[HSE06 hybrid DFT] La2AgAuO4 in No. 2, +2% uniaxial strain along [010]: volume = 18 Å³/atom
[rev-vdW-DF2] Bi4Se3 in No. 12: volume = 32 Å³/atom [measured: Bi4Se3 (R-3m): volume = 30.08 Å³/atom (diffraction)]
[r2SCAN meta-GGA] ordered Na0.5Li0.5BaNb2O6 in No. 139, at 6 GPa: volume = 13 Å³/atom
[SevenNet-l3i5 (machine-learned potential)] Rh5Ge in C2/m, at 3 GPa: volume = 14 Å³/atom
[rVV10] C4H12Ag2N4O8Pt in No. 14, at 1 GPa: volume = 10 Å³/atom [measured: C4H12Ag2N4O8Pt (P21/c) at ambient pressure: volume = 10.39 Å³/atom (120 K, diffraction)]
[DFT (PBEsol)] layered LiCrO2 in R-3m (remark: not the ground state): volume = 9 Å³/atom [measured: volume = 8.76 Å³/atom (diffraction)]
[HISS] Ta3Pb in No. 121, -4.5% biaxial strain in the (110) plane: volume = 19 Å³/atom
[DFT (PBEsol)] higher manganese silicide Mn4Si7, -0.8% uniaxial strain along [001]: volume = 12 Å³/atom [measured: unstrained Mn4Si7 (P-4c2): volume = 12.12 Å³/atom (diffraction)]
[GFN1-xTB (tight binding)] anatase titanium dioxide: volume = 10 Å³/atom [measured: volume = 12.01 Å³/atom (diffraction)]
[DFT (PBEsol)] Hf3NbAl12 in No. 229: volume = 16 Å³/atom
[rVV10] C12H16Cl2AgN4O8 in No. 2: volume = 10 Å³/atom
[r2SCAN meta-GGA] cobalt distannide in No. 140, -2.25% uniaxial strain along [001]: volume = 18 Å³/atom [measured: unstrained CoSn2 (I4/mcm): volume = 18.42 Å³/atom (diffraction)]
[r2SCAN meta-GGA] CdSc2O4 in No. 227, at 4 GPa: volume = 13 Å³/atom
[BLYP] CaAg2Se4 in I41/a, at 1 GPa: volume = 27 Å³/atom
[HSE06 hybrid DFT] TaWMo4RuIr in No. 25: volume = 15 Å³/atom
[DFT (PBEsol)] WSiO4 in I41md, I41md order: volume = 9 Å³/atom